DFT results

Task: estimate the PBEsol result for AlTh2 [I4/mcm].
Answer: volume 27.0 Å³ per atom

Q: What does PBEsol give for Al3GaP4 [P-43m]?
A: The volume is 20.4 Å³ per atom.

Q: What does rev-vdW-DF2 give for GeBi2Te4 [R-3m] (-1% biaxial strain in the (0001) plane)?
A: The volume is 32.2 Å³ per atom.
Measurements on unstrained GeBi2Te4 (R-3m) find a volume of 29.61 Å³/atom (diffraction).

Task: estimate the PBEsol result for Sn3Pb2CaO9 [P4mm].
Answer: volume 13.6 Å³ per atom

Q: What does PBE+D3(BJ) give for lanthanum sesquioxide [R-3c]?
A: The calculated smallest direct gap is 4.107 eV.
Measurements on La2O3 (C-form, Ia-3) find an optical gap of 5.6 eV (film, onset of strong absorption, UV absorption edge).

Task: estimate the rSCAN result for LaSc3C [Pm-3m].
Answer: calculated band gap 0.00 eV

Task: estimate the optB88-vdW result for Cu4Ag2Ni [I4mm] (-4.5% biaxial strain in the (001) plane).
Answer: density of states within about 0.2 eV of the Fermi level 0.392 states/eV per atom

Task: estimate the r²SCAN result for GeSi3O8 [P-4] (+0.5% biaxial strain in the (001) plane).
Answer: lattice constant a 4.965 Å, lattice constant c 7.405 Å, density 2.591 g/cm³, mean distance to the nearest neighbour 1.627 Å, shortest distance from O to its first shell of neighbours 1.617 Å and longest distance from O to its first shell of neighbours 1.731 Å

Q: What does HSE06@PBE give for an ultrathin sheet of stannous selenide?
A: The calculated band gap is 1.11 eV.

Q: What does LDA give for Sn2SiGe3 [Cm] (remark: doubtful: it includes the strain energy of another functional's geometry)?
A: The formation energy is 0.09 eV per atom.

Q: What does WC give for GeSb2Te4 [R3m] (remark: doubtful: it includes the strain energy of another functional's geometry)?
A: The energy relative to the R-3m structure is -88.52 meV/atom.

Q: What does rev-vdW-DF2 give for fluorite magnesium difluoride (remark: doubtful; without LO-TO splitting)?
A: The highest zone-center phonon is 388 cm⁻¹.
When MgF2 (P42/mnm) is measured, the highest zone-centre phonon is 515 cm⁻¹ (polarized Raman scattering at room temperature).